{"formula": "zinc blende aluminum arsenide", "sg": "F4̄3m, cubic", "xc": "B3LYP", "zone-center TO phonon frequency [cm^-1]": 351, "expt.": "zone-centre TO phonon = 364 cm⁻¹ (300 K)"}
{"formula": "AuCu3-type uranium trialuminide", "xc": "r²SCAN", "cell volume per atom [Å³/atom]": 19.7, "expt.": "volume = 19.23 Å³/atom (diffraction)"}
{"formula": "NaOsO₃", "sg": "Pnma, orthorhombic", "xc": "optB88-vdW", "E_f [eV atom⁻¹]": -1.50}
{"formula": "orthorhombic palladium diselenide", "sg": "Pbca, orthorhombic", "xc": "GGA-PBE", "a [Å]": 5.777, "lattice constant b [Å]": 5.932, "cell length c [Å]": 8.709, "expt.": "a = 5.77, b = 5.91, c = 7.73 Å (orthorhombic puckered pentagonal layered, single crystal, 300 K, Pbca setting, single-crystal X-ray diffraction, on the paper's own axes)"}
{"formula": "CdCl2-type nickel(II) chloride", "xc": "AM05", "remark": "it relaxed far from the starting structure", "cell volume per atom [Å³/atom]": 31.2, "expt.": "volume = 20.31 Å³/atom (diffraction)"}
{"formula": "KCu₄AsS₄", "sg": "P2₁, monoclinic", "xc": "BEEF-vdW", "E_f [eV atom⁻¹]": -0.39}
{"formula": "rhombohedral boron carbide", "xc": "r²SCAN0", "calculated energy gap [eV]": 3.41, "expt.": "band gap = 2.09 eV (optical measurements)"}
{"formula": "Cu2NiSn", "sg": "Fm-3m", "xc": "RPBE", "a [Å]": 6.143, "expt.": "a = 5.92 Å (Cu2AlMn type (L21))"}
{"formula": "CdSb", "sg": "Pbca", "xc": "r²SCAN+D4", "cell volume per atom [Å³/atom]": 29.0, "expt.": "volume = 28.46 Å³/atom (diffraction)"}
{"formula": "CsBi₃Se₅", "sg": "Pnma, orthorhombic", "case": "structure from r2SCAN with the rVV10 vdW correction", "xc": "HSE06", "calculated energy gap [eV]": 1.49}
{"formula": "monoclinic cupric oxide", "sg": "C2/c, monoclinic", "xc": "r²SCAN0", "remark": "without LO-TO splitting", "highest phonon wavenumber at q = 0 (without LO–TO splitting) [cm^-1]": 703, "expt.": "highest zone-centre phonon = 625 cm⁻¹ (monoclinic (tenorite), powder, 300 K, Raman spectroscopy)"}
{"formula": "tetradymite-type Sb₂Te₂Se", "sg": "R3̄m, rhombohedral", "xc": "GGA-PBE", "cell volume per atom [Å³/atom]": 33.0, "expt.": "volume = 30.32 Å³/atom (302 K, diffraction)"}